Calculated properties

1. copper(II) orthovanadate in P1̄: hybrid DFT (HSE06) atomic volume 12.8 Å3/atom; vs lab value: volume = 11.98 Å³/atom (diffraction)
2. beta-hafnium nitride bromide in R3̄m: optB86b-vdW atomic volume 18.4 Å3/atom; vs lab value: HfNBr (Pmmn): volume = 21.12 Å³/atom (diffraction)
3. Ag3TeS in P-1: DFT (r2SCAN) atomic volume 23.0 Å3/atom
4. Sc₃AlO₆ in Ia3̄: DFT (r2SCAN) atomic volume 11.1 Å3/atom
5. V3Cr4 in R3m: DFT (PBEsol) atomic volume 11.8 Å3/atom
6. YFe₂B₆ in Immm, non-spin-polarized: DFT (r2SCAN) atomic volume 8.7 Å3/atom
7. Ni₈GaAs₂ in Immm: DFT (PBEsol) atomic volume 11.5 Å3/atom
8. VTeSe in P3m1: r²SCAN+rVV10 atomic volume 23.4 Å3/atom
9. Fe₅CoGa₂ in Pbam: DFT (r2SCAN) atomic volume 12.1 Å3/atom
10. Ca4HfN4 in P-1: DFT (r2SCAN) atomic volume 16.8 Å3/atom
11. lithium tantalate in Pnma: hybrid DFT (HSE06) atomic volume 10.3 Å3/atom; vs lab value: LiTaO3 (R3c): volume = 10.57 Å³/atom (293 K, diffraction)
12. Fe₂Ni₃ in P4/mmm: DFT (r2SCAN) atomic volume 11.0 Å3/atom